Simulation summary

[r²SCAN] Rh2PtGe3 (Pnma): volume = 15.5 Å³/atom
[HSE06+D3] Cs2MgGeSe4 (P4_2/nnm): computed least direct gap = 1.89 eV, computed band gap with spin-orbit coupling = 1.65 eV, density = 4.80 g/cm³, energy above competing phases = 73 meV/atom
[r²SCAN+rVV10] CdS (P6_3/mmc): volume = 20.3 Å³/atom; vs experiment: CdS (F-43m): volume = 24.81 Å³/atom (diffraction)
[r²SCAN] Li2Ni3Al2 (I4/mmm): bulk modulus = 47 GPa
[an optimally tuned hybrid with spin-orbit coupling] Sr3Ge7Si5O27 (P1): computed band gap = 6.99 eV
[HSE] FrRbS (Pnma): computed least direct gap = 2.82 eV, computed band gap with spin-orbit coupling = 2.80 eV
[RPA, on RPBE's structures] CuZn2AlS4 (110) (I-42m), sites: 1: adsorption energy of CO in the RPA = -0.57 eV
[r²SCAN] V6Ag3C4 (P-31m): density = 7.29 g/cm³, energy above competing phases = 70 meV/atom, cohesive energy = 5.55 eV/atom, states at Fermi level = 0.49 per eV per atom
[r²SCAN+rVV10] Pr2SeS2 (I-42d) (remark: 4f moments left out): net moment = 0.00 μB/atom
[r²SCAN] CsSc2ThTe2 (P4mm): density = 6.07 g/cm³, energy above competing phases = 115 meV/atom, cohesive energy = 4.09 eV/atom, states at Fermi level = 0.38 per eV per atom
[r²SCAN+rVV10] CuZnBeAlTe4 (I-4): volume = 26.1 Å³/atom
[r²SCAN] SnGeO3 (P-31m): energy of formation = -1.66 eV/atom